Task: estimate the DD-r²SCANH with spin-orbit coupling result for HfTa2O6F2 (Cm, monoclinic).
Answer: computed band gap Eg 5.7 eV

Experimentally, BaCuScS3 (Cmcm) has a band gap of 2.06 eV (powder, diffuse reflection spectroscopy).
Task: estimate the HSE result for BaCuScS3 (Cmcm, orthorhombic).
Answer: computed band gap Eg 1.8 eV

Q: What does HSE give for minrecordite (CaZn(CO3)2)?
A: The computed band gap Eg is 6.1 eV.

As measured, LaMnO3 (perovskite, Pnma) has a band gap of 1.1 eV (optical measurements).
Q: What does r²SCAN give for LaMnO3 (Pm-3m)?
A: The computed band gap Eg is 0.0 eV.

As measured, Cu2CdSnS4 (I-42m) has an optical gap of 1.37 eV.
Q: What does GGA-PBE give for stannite Cu2CdSnS4 (I-42m)?
A: The computed band gap Eg is 0.0 eV.

Q: What does r²SCAN+rVV10 give for Pb2OBrCl (Cmme)?
A: The computed band gap Eg is 2.4 eV.

Task: estimate the r²SCAN result for BaSc2F8 (Cmmm).
Answer: computed band gap Eg 6.7 eV

Task: estimate the r²SCAN+rVV10 result for LuGaBr (P-3m1, trigonal).
Answer: computed band gap Eg 0.0 eV

Task: estimate the r²SCAN result for Li2MnReO6 (R3).
Answer: computed band gap Eg 0.3 eV

Q: What does HSE give for BaCu2Sb2 (P4/nmm, tetragonal)?
A: The computed band gap Eg is 0.0 eV.

When BaSnS2 (P21/c) is measured, the band gap is 2.4 eV (monoclinic).
Task: estimate the HSE result for BaSnS2 (P2_1/c, monoclinic).
Answer: computed band gap Eg 2.5 eV

Task: estimate the r²SCAN result for KLi2AlF6 (Cmcm).
Answer: computed band gap Eg 8.0 eV

Task: estimate the HSE result for KF3 (I4_1/amd, tetragonal).
Answer: computed band gap Eg 4.5 eV

Q: What does HSE give for AgAuS (C2/c)?
A: The computed band gap Eg is 1.0 eV.

Task: estimate the r²SCANh result for CuCo3S4 (I-42m, tetragonal).
Answer: computed band gap Eg 0.0 eV

Experiment gives CsAuI3 (I4/mmm) a band gap of 1.31 eV.
Task: estimate the HSE result for tetragonal CsAuI3 perovskite (I4/mmm).
Answer: computed band gap Eg 0.8 eV

Task: estimate the HSE result for HgTcO4 (R-3, rhombohedral).
Answer: computed band gap Eg 3.6 eV

Task: estimate the HSE result for RbKGe2Cl6 (R3).
Answer: computed band gap Eg 4.0 eV

Q: What does HSE give for cyclooctasulfur oxide (Pca2_1, orthorhombic)?
A: The computed band gap Eg is 3.0 eV.

Task: estimate the r²SCAN+U result for iron titanium trioxide (Cc, monoclinic).
Answer: computed band gap Eg 1.8 eV

Q: What does GGA-PBE give for La2S (P-3m1)?
A: The computed band gap Eg is 0.0 eV.

Q: What does r²SCAN+rVV10 give for Mn2NiGa (Pmma, orthorhombic)?
A: The computed band gap Eg is 0.0 eV.

Q: What does HSE give for Cs3Au4Ga (Pmmn)?
A: The computed band gap Eg is 0.0 eV.

Q: What does evGW0 give for Ca3AsCl3 (Pm-3m, cubic)?
A: The computed band gap Eg is 4.0 eV.